DFT (PBEsol) predicts that antiperovskite Ca3SnO has an average volume per atom of 22 Å³ per atom. Experimentally, it has a volume of 22.59 Å³/atom (diffraction). MACE-MPA-0 (machine-learned potential) gives orthorhombic CaMg2NiSe4 (No. 69) a formation enthalpy of -1.0 eV/atom.